{"formula": "Pt3Fe3Cu2", "sg": "Cmmm", "xc": "LDA", "remark": "doubtful: it includes the strain energy of another functional's geometry", "formation energy [eV per atom]": -0.02}
{"formula": "Be4CdTe5", "sg": "I-4m2", "xc": "PBEsol", "formation energy [eV per atom]": -0.32}
{"formula": "BaGa2GeO6", "sg": "R-3", "case": "ordered, space group R-3, 33% unlike pairs", "xc": "MACE-MPA-0 (machine-learned potential)", "formation energy [eV per atom]": -2.11}
{"formula": "beta-SrSi2", "sg": "I41/amd", "xc": "PBEsol", "formation energy [eV per atom]": -0.43, "experiment": "formation enthalpy = -120.9 kJ/mol, or -0.4177 eV/atom (298 K, Knudsen effusion mass spectrometry and weight loss)"}